With OFR2, we obtain for Mg2Y2LuIn [P-3m1] (-1.5% biaxial strain in the (0001) plane) a volume per atom of 24.9 Å3/atom.

Experiment gives unstrained As2Te3 (C2/m) a volume of 28.35 Å³/atom (300 K, diffraction). With rVV10, we obtain for rhombohedral As<sub>2</sub>Te<sub>3</sub> ((0001) biaxial strain, ε = -1.6%) a volume per atom of 29.1 Å3/atom.

With TM, we obtain for WAlC2 [P3m1] a calculated band gap E<sub>g</sub> of 0.00 eV.

Calculations on SrPdCu<sub>4</sub> [#187] with SCAN+rVV10 yield a formation enthalpy of -0.20 eV/atom.

With Stillinger-Weber (force field), we obtain for Zn3HgS4 [Amm2] a maximum zone-centre phonon frequency ω<sub>max</sub> of the modelled cell of 566.7 cm⁻¹ and an alloy formation enthalpy from the P42/mnm parent compounds ZnS and HgS of 13.11 meV/atom.

With DFT (PBEsol), we obtain for RuTiAl [#107] a formation enthalpy of -0.59 eV/atom.

With r2SCAN meta-GGA, we obtain for YSbO3 [R3m] a crystallographic density D<sub>x</sub> of 4.842 g/cm³, a mean NN distance of 2.025 Å, a lattice parameter a of 6.222 Å, a cell parameter along the c axis of 7.938 Å and an average distance from the Sb site to its 6 nearest neighbors of 2.642 Å.

Calculations on Cu<sub>2</sub>MgIn<sub>2</sub>Se<sub>5</sub> [#8] with DFT (PBEsol) yield a formation enthalpy of -0.55 eV/atom.

Calculations on VMo [#227] with DFT-LDA (remark: without LO-TO splitting) yield a maximum zone-center phonon frequency (no LO-TO splitting) of 303 cm⁻¹.

With DFT (PBEsol), we obtain for ZnY<sub>3</sub>C [#221] a direction-averaged resistivity scaling figure of merit (ρ<sub>0λ</sub>) of 12.87 10⁻¹⁶ Ω m², a polycrystalline Poisson's ratio ν (Hill average) of 0.275, a polycrystalline P-wave velocity of 5.045 km/s, a transverse wave speed c<sub>T</sub> in a polycrystalline solid of 2.810 km/s and an elastic Debye temperature θ<sub>D</sub> of 330.3 K.

With r2SCAN meta-GGA, we obtain for TaV<sub>3</sub>Si<sub>2</sub>C<sub>2</sub> [#156] a room-temperature resistivity of 28.5 μΩ cm.

With DFT (PBEsol), we obtain for MoTaAlC [#187] a volume per atom of 13.6 Å3/atom.

Calculations on BaSr<sub>2</sub>Sc<sub>3</sub>Sn<sub>3</sub>H<sub>3</sub> [#155] with DFT (PBEsol) yield a density of states within about 0.4 eV of the Fermi energy of 0.468 states/eV per atom, an arithmetic mean of the Voigt and Reuss shear moduli of 27.02 GPa, a polycrystalline Young's modulus (Hill) of 68.19 GPa, a polycrystalline Poisson's ratio ν (Hill average) of 0.262, a polycrystalline P-wave velocity of 4.170 km/s and a transverse wave speed c<sub>T</sub> in a polycrystalline solid of 2.369 km/s.

Calculations on Sr3SeTe2 [P-3m1] with GLLB-SC yield an electron effective mass of 0.39 m₀.

Calculations on CaTaGe [#129] with r2SCAN meta-GGA yield a crystallographic density D<sub>x</sub> of 7.407 g/cm³, a mean NN distance of 2.838 Å, a lattice parameter a of 4.057 Å, a cell parameter along the c axis of 8.000 Å and an average distance from the Ca site to its 9 nearest neighbors of 3.227 Å.

Calculations on SnSi7C8 [R3m] with r2SCAN meta-GGA yield a lattice parameter a of 3.140 Å, a cell parameter along the c axis of 61.88 Å, a crystallographic density D<sub>x</sub> of 3.879 g/cm³ and a mean NN distance of 1.893 Å.

With Stillinger-Weber (force field), we obtain for CdHgZn<sub>2</sub>Se<sub>4</sub> [#156] (at 6 gigapascals) a volume per atom of 23.1 Å3/atom.

Calculations on arsenopyrite-type FeAsTe with HSE06 hybrid DFT yield a calculated band gap E<sub>g</sub> of 1.66 eV.

With r2SCAN meta-GGA, we obtain for Mg3Rh2Ni [Cmmm] a volume per atom of 14.4 Å3/atom.

With TASK, we obtain for SrCaN<sub>4</sub> [#5] a density of states within about 0.2 eV of the Fermi energy of 0.433 states/eV per atom.

Calculations on Sc<sub>3</sub>Te<sub>2</sub>Se [#164] with r2SCAN meta-GGA yield a lattice parameter a of 4.053 Å, a cell parameter along the c axis of 10.02 Å, a crystallographic density D<sub>x</sub> of 5.466 g/cm³, a mean NN distance of 2.822 Å, a shortest Se nearest-neighbour distance of 2.712 Å and a distance from Se to its farthest first-shell neighbor of 2.712 Å.

With DFT (PBEsol), we obtain for Sc<sub>3</sub>Pb [#221] a volume per atom of 22.7 Å3/atom.

When unstrained HgS (P3221) is measured, the volume is 23.55 Å³/atom (diffraction). With rev-vdW-DF2, we obtain for cinnabar (HgS) ((0001) biaxial strain, ε = +2%) a volume per atom of 25.3 Å3/atom.

With SCAN+rVV10, we obtain for CdZn<sub>2</sub>SeTe<sub>2</sub> [#3] (uniaxial [010] strain of +1.2%) an energy difference ΔE with respect to the unstrained lattice of 0.352 meV/atom and a uniaxial stress σ (positive in tension) of 0.809 GPa.

Calculations on Na<sub>2</sub>O [#136] with PET-OMAD-S (machine-learned potential) yield a Tr(κ<sub>L</sub>)/3 at 300 K of 7.990 W m⁻¹ K⁻¹, a lattice contribution to the thermal conductivity normal to the c axis at 300 K of 6.821 W m⁻¹ K⁻¹, a κ<sub>L</sub> along the c axis at 300 K of 10.33 W m⁻¹ K⁻¹ and a mean phonon thermal conductivity κ<sub>ph</sub> at 300 K, excluding phonon-isotope scattering of 7.992 W m⁻¹ K⁻¹.

Calculations on TaVMn<sub>4</sub>Ga<sub>2</sub> [#139] with DFT (PBEsol) (remark: doubtful) yield a density of states within about 0.2 eV of the Fermi energy of 0.602 states/eV per atom, a spin polarization near the Fermi level of -65.56 % and a highest spin magnetic moment among all atomic sites of 1.367 μB.

With DFT (PBEsol), we obtain for CuAlCl<sub>4</sub> [#5] (remark: doubtful: it relaxed to a cell whose proportions differ from the given one's by over 8%) a mean high-frequency relative permittivity of 3.110 and an isotropically averaged refractive index n(λ → ∞) of 1.764.

Calculations on FeO<sub>2</sub> [#102] (+1.6% uniaxial deformation along [100], cell otherwise fixed) with DFT (PBEsol) yield a total magnetic moment per atom of 0.00 μB/atom.

Calculations on AlBNP [Pmc21] (-1.5% biaxial strain in the (100) plane) with SCAN+rVV10 yield an energy difference ΔE with respect to the unstrained lattice of 6.486 meV/atom and a mean biaxial stress (tension positive) of -5.924 GPa.

With r2SCAN meta-GGA, we obtain for Cu<sub>5</sub>NiCo<sub>2</sub> [#139] a crystallographic density D<sub>x</sub> of 9.004 g/cm³, a mean NN distance of 2.524 Å, a lattice parameter a of 5.060 Å, a cell parameter along the c axis of 7.122 Å, an average nearest-neighbor distance around Ni (CN = 12) of 2.526 Å and an average nearest-neighbor distance around Cu (CN = 12) of 2.526 Å.

Calculations on Sr<sub>6</sub>Si<sub>2</sub>N [#225] with PET-OMAD-S (machine-learned potential) yield a volume per atom of 29.4 Å3/atom.

With HSE03, we obtain for PtGe<sub>2</sub> [#225] a B<sub>0</sub> of 129 GPa.